[PBEsol] rhombohedral Eu₃MgSe₂Te₂ in R3m: volumetric mass density = 6.631 g/cc, average distance from each atom to its closest neighbor = 2.978 Å, a = 4.285 Å, lattice constant c = 42.21 Å, average distance from the Eu site to its 6 nearest neighbors = 3.083 Å
[PET-OMat-S (machine-learned potential)] rhombohedral lutetium gallium selenide (LuGaSe₂) in R3̄m: cell volume per atom = 25.9 Å^3/atom
[PBEsol] tetragonal Ti-Mo-In compound Ti₃MoIn₂ in P4/mmm (remark: doubtful): bare c-axis plasma frequency ω_p,c = 1.941 eV, ρ_0 × λ (∥ c) = 24.70 10⁻¹⁶ Ω m²
[r2SCAN] Cs2Ba2BiSb in P-4m2 (remark: doubtful): harmonic mean of the directional hole effective masses = 1.082 m0
[HISS] MgIr2 in Fd-3m: DOS near E_F (about ±0.2 eV) = 0.626 states/eV per atom
[LDA] MgV2O6 in C2/m (remark: doubtful: it includes the strain energy of another functional's geometry): formation energy per atom = -2.74 eV/atom [lab value: formation enthalpy = -2208.3 kJ/mol (298 K)]
[Stillinger-Weber (force field)] orthorhombic Cd₃STe₂ in Imm2, (001) in-plane biaxial strain of -3%: lowest ω_opt(Γ) (< 0 if imaginary) = 67.77 1/cm
[r2SCAN] monoclinic Ca-Pd-Mg-Zn compound Ca₄Pd₄MgZn in C2/m: average distance from the Mg site to its 4 nearest neighbors = 2.658 Å
[HSE06] MoCo in Pmma: calculated E_g = 0.00 eV
[mBEEF] tetragonal Hf-Rh-Pd-Zn compound HfRhPdZn in I4̄m2, lattice fixed to that of HfRhNiZn: DOS near E_F (about ±0.2 eV) = 0.268 states/eV per atom, average v_F = 7.242 10⁵ m/s
[PBE0] tetragonal B₃As₂Sb in I4̄m2, P = 5 GPa: calculated lowest direct band-gap energy E_dir = 2.270 eV
[HSE06] tetragonal Nb-Pd-Zn compound NbPd₂Zn in I4/mmm: DOS near E_F (about ±0.4 eV) = 0.598 states/eV per atom
[PBEsol] CaMgSi2Al in I-4m2: bulk elastic modulus = 65 GPa
[LDA] trigonal RuSF in P3m1: lowest ω_opt(Γ) (< 0 if imaginary) = 210.8 1/cm
[r2SCAN] orthorhombic lutetium manganese nickel silicide (Lu₂Mn₃NiSi₄) in C222 (remark: doubtful): formation energy per atom = -0.64 eV/atom
[r2SCAN] Co3Si in P63/mmc, -1.2% uniaxial strain along [0001]: mean lateral strain ε_lat = 0.289 %
[HSE06] ReNbB2 in Amm2: v_t (polycrystal) = 4.051 km/s, Debye temperature derived from elastic moduli = 612.7 K
[r²SCAN+rVV10] orthorhombic germanium selenide, ε_[010] = -1%, uniaxial: cell volume per atom = 23.8 Å^3/atom [lab value: unstrained GeSe (Pnma): volume = 22.57 Å³/atom (diffraction)]
[DD-r²SCANH] LaLuCN2O2 in P3m1: calculated lowest direct band-gap energy E_dir = 5.892 eV
[SevenNet-0 (machine-learned potential)] Y4Ga2Al in R-3m: cell volume per atom = 26.4 Å^3/atom
[r²SCAN0] monoclinic Cs₂CN₂ in C2/m: cell volume per atom = 24.0 Å^3/atom
[PET-OMat-S (machine-learned potential)] monoclinic potassium magnesium copper selenide (KMgCuSe₂) in P2/c: lowest ω_opt(Γ) (< 0 if imaginary) = -42.42 1/cm
[r2SCAN] rhombohedral sodium yttrium indium bromide (NaYIn₂Br₆) in R3, under +5.4% shear between [0001] and [112̄0]: lowest ω_opt(Γ) (< 0 if imaginary) = 22.98 1/cm, relative permittivity ε_r (electronic contribution, averaged over directions) = 3.711, directionally averaged long-wavelength refractive index = 1.926
[HISS+SOC] L12 TiPt3 in Pm-3m, at 12 GPa: cell volume per atom = 14.2 Å^3/atom [lab value: TiPt3 (Pm-3m) at ambient pressure: volume = 14.80 Å³/atom (diffraction)]
[PBEsol+DMFT] SrCo2CuO4 in P4/mmm: largest persistent d-electron local moment in the paramagnet = 2.811 μ_B, largest equal-time local magnetic moment of any d shell = 2.857 μ_B
[TM] hexagonal NaF₂H in P6₃/mmc: calculated lowest direct band-gap energy E_dir = 6.792 eV
[r2SCAN] tetragonal Ga₇NP₆ in I4̄m2: harmonic mean of the directional hole effective masses = 0.241 m0
[BEEF-vdW] orthorhombic tantalum zirconium molybdenum carbide (Ta₂ZrMoC₄) in Pmmm: DOS near E_F (about ±0.2 eV) = 0.368 states/eV per atom
[GFN1-xTB (tight binding)] B4N3P in Cm, -1% biaxial strain in the (001) plane: E_strain = 3.143 meV atom⁻¹, average in-plane stress (tensile positive) = -6.931 GPa
[r2SCAN] FrCsAgGaF6 in F-43m: cell volume per atom = 17.3 Å^3/atom
[r2SCAN] cubic Fe-Co-Pb compound Fe₂CoPb in F4̄3m: magnetic moment per atom = 1.69 μ_B/atom
[r2SCAN] LaPtAs in I41md, +3% biaxial strain in the (110) plane (remark: without LO-TO splitting): highest phonon wavenumber at q = 0 (without LO–TO splitting) = 208 1/cm